Within TM, an oxygen dopant on a phosphorus site (site 2 of 2) in Ga4NP2As (Cm) (substituted fraction x = 1/8) (remark: doubtful: it includes the strain energy of another functional's geometry) is found to have an energy of substitution of -1.25 eV.

Within r2SCAN meta-GGA, the (110) surface of AgAuPdSn (F-43m) (9.2 Å film) (remark: doubtful) is found to have a DOS within ~0.2 eV of E_F of 0.304 states/eV per atom.

Within MACE-MPA-0 (machine-learned potential), BaLaPd2Sb2 (11-20) (P-3m1) (film thickness 4.6 Å) is found to have a surface energy per unit area of 0.80 J m-2.

The (110) surface of PtAg3Zn4 (P4/mmm) (10.2 Å film) was studied in r2SCAN meta-GGA, where its surface energy per unit area equals 1.18 J m-2.

A neutral Sc vacancy in ScNbSi (P4/nmm) (24-atom cell) was studied in DFT (PBEsol), where its DOS within ~0.4 eV of E_F equals 0.738 states/eV per atom.

Within HSE06 hybrid DFT, BaNd2CoO5 (Immm) is found to have a maximum site-projected spin moment of 2.816 Bohr magnetons. When it is measured, the ordered moment is 3.08 μB (for Co, 1.5 K, neutron powder diffraction).

CoCu2 (001) (P2/m) (film thickness 6.2 Å) was studied in DFT (PBEsol), where its surface energy per unit area equals 2.14 J m-2.

Within HSE06 hybrid DFT, a tin dopant on an yttrium site in yttrium orthoaluminate perovskite (substituted fraction x = 1/8) is found to have an energy of substitution of 7.69 eV.

Within DFT (PBEsol), a neutral copper vacancy (site 3 of 7) in Cu14ZnGe (Amm2) (48-atom host supercell) is found to have a DOS within ~0.4 eV of E_F of 0.308 states/eV per atom.

Cu2SiTe3 (010) (Cc) (film thickness 18.7 Å) was studied in DFT (PBEsol), where its surface energy per unit area equals 0.42 J m-2.

Within HSE06 hybrid DFT, AuCu3In (001) (Imma) (film thickness 12.7 Å) (remark: doubtful: it includes the strain energy of another functional's geometry) is found to have a surface energy per unit area of 1.09 J m-2.

A neutral oxygen vacancy (2-fold site) in MnCu2O5 (C2/m) (32-atom host supercell) was studied in r2SCAN meta-GGA (remark: doubtful: two programs disagree under PBEsol), where its maximum site-projected spin moment equals 2.205 Bohr magnetons.

Within r2SCAN meta-GGA, Cu4Mo3WO14 (P1) is found to have a formation enthalpy of -1.67 eV atom⁻¹.

A neutral titanium antisite on the copper site (12-fold site) in Ti3Cu4Si2 (P-62m) (27-atom host supercell) was studied in DFT-LDA, where its DOS within ~0.4 eV of E_F equals 0.636 states/eV per atom.

Within HSE06 hybrid DFT, HfTaCN (11-20) (R-3m) (film thickness 4.8 Å) is found to have a calculated bandgap energy of 0.00 eV.

Within HSE06 hybrid DFT, Pb4SSe3 (P2_1/m) is found to have an a of 8.651 angstrom, a b-axis length of 4.324 angstrom, a c-axis lattice parameter of 12.27 angstrom, a volumetric mass density of 7.942 g cm⁻³, an average distance from each atom to its closest neighbor of 3.035 angstrom and an interaxial angle β in the conventional cell of 90.00 °.